DFT results

According to GGA-PBE, NbTi3Si2Ge2 in Pmmm has a first-shell Ge bond distance (max.) of 2.976 angstrom.

At the r²SCAN level, AlCd2InO5 in P6_3/mmc shows a CBM effective mass of 0.18 m0.

As measured, K3Sb (Fm-3m) has a band gap of 1.4 eV (cubic, p-type photocathode). According to HSEsol, cubic K3Sb in Fm-3m has a calculated minimum direct band gap of 1.464 eV.

At the revPBE+D3(BJ) level, InAlS3 in Cm (-1% [010] uniaxial strain) shows a CBM effective mass of 0.36 m0.

Measurements on Sc2O3 (Ia-3) find a band gap of 6.0 eV (approximate). According to B3LYP, A-type Sc2O3 has a calculated minimum direct band gap of 5.925 eV.

Measurements on KO3Cl (P21/m) find a volume of 17.05 Å³/atom (diffraction). According to LDA, KO3Cl phase II in R3m has a volume of 14.7 Å³/atom.

At the PET-OMat-S (machine-learned potential) level, Ta3C2 in P63/mmc shows a C11 of 376.1 GPa, a C12 of 116.9 GPa, a C13 of 187.0 GPa, a C33 of 413.3 GPa and a C44 of -602.2 GPa.

According to SevenNet-0 (machine-learned potential), Ca2TiNbO6 in P4/mmm has a ΔH_f of -2.89 eV per atom.

At the LDA level, CaFe2PAs in P3m1 (at 4 GPa) shows a volume of 15.4 Å³/atom.

At the PET-OMAD-S (machine-learned potential) level, Pb3ZnS2Se2 in I4/mmm shows a bulk modulus B_0 of 54 GPa.

At the revTPSS level, In4GaP2Sb3 in R3m (remark: doubtful: it includes the strain energy of another functional's geometry) shows a ΔH_f of -0.05 eV per atom.

At the PET-MAD-S 1.6 (machine-learned potential) level, TiNbAlC in P-6m2 (ordered P-6m2 structure with 0% unlike-atom pairs) shows a volume of 14.2 Å³/atom.

According to vdW-DF-cx, ordered Ge0.25Si0.75O2 in Fmm2 (at a pressure of 12 GPa) (remark: doubtful) has a directionally averaged hole effective mass (harmonic mean) of 1.918 m0.

At the PBE+U level, FeAu2F8 in P2_1/c shows a maximum atom-resolved spin moment of 3.810 μB.

At the MS2 level, a free-standing 2D crystal of NaGaSSe (with the lattice vectors of InGaSSe) (remark: doubtful) shows a workfunction of 7.59 eV.

According to PET-OMAD-S (machine-learned potential), TiMo3N4 in C2/m (remark: without LO-TO splitting) has a highest-frequency Γ mode without LO–TO splitting of 605 cm^-1.

According to HSE, a free-standing 2D crystal of GeO has an ionization energy of 6.16 eV.

At the GFN1-xTB (tight binding) level, BN in P-6m2 (+2.25% shear deformation between [1-100] and [0001]) shows a ΔE vs. the undeformed cell of 0.003 meV atom⁻¹ and a shear stress τ of 0.007 GPa.

According to GGA-PBE, MgZn6O7 in Imm2 ((001)-plane biaxial strain: +3%) has a volume of 12.5 Å³/atom.

According to GGA-PBE, In4AlGa3N7P in Pm ((001)-plane biaxial strain: +4.5%) has a ΔE vs. the undeformed cell of 37.77 meV atom⁻¹ and a mean biaxial stress (tension positive) of 8.883 GPa.

At the optB88-vdW level, CsSrCl3 in Cm (remark: doubtful) shows a directionally averaged hole effective mass (harmonic mean) of 2.122 m0.

At the GGA-PBEsol level, ZrTi2TaSi8 in Pmm2 shows a volume of 14.7 Å³/atom.

According to GGA-PBE, Ba2OI2 in Ibam ((001)-plane biaxial strain: -1.5%) has a first-shell Ba bond distance (max.) of 2.540 angstrom and an out-of-plane strain ε_⊥ for the (001) orientation of 0.788 %.

According to GFN1-xTB (tight binding), zinc-blende Si0.5Ge0.5 has a calculated minimum direct band gap of 1.857 eV.

At the GGA-PBE level, Ta2NbW2C5 in R-3m (at a pressure of 2.5 GPa) shows a volume of 10.9 Å³/atom.

According to PBE+D4+U, Zn3S2Se in I-4m2 has a volume of 19.6 Å³/atom.

According to r²SCAN, zeta phase FeZn13 ((001)-plane biaxial strain: +0.8%) has a calculated E_gap of 0.00 eV.

According to RPBE, Ba2ZrSnO6 in P4/mmm (remark: doubtful) has a directionally averaged hole effective mass (harmonic mean) of 1.294 m0.

At the r2SCAN+D3(BJ) level, β-BiI in C2/m (remark: doubtful) shows a directionally averaged hole effective mass (harmonic mean) of 0.497 m0.

At the GFN1-xTB (tight binding) level, In2GaAl2P5 in Cm (-1% biaxial strain in the (001) plane) shows a ΔE vs. the undeformed cell of 1.614 meV atom⁻¹ and a mean biaxial stress (tension positive) of -1.135 GPa.

At the r²SCAN level, Cd5ZnSSe5 in Cm shows a shortest Zn–X distance (X in the first shell) of 2.454 angstrom and a first-shell Zn bond distance (max.) of 2.518 angstrom.

According to LDA, B4N3P in Imm2 has a calculated E_gap of 0.51 eV.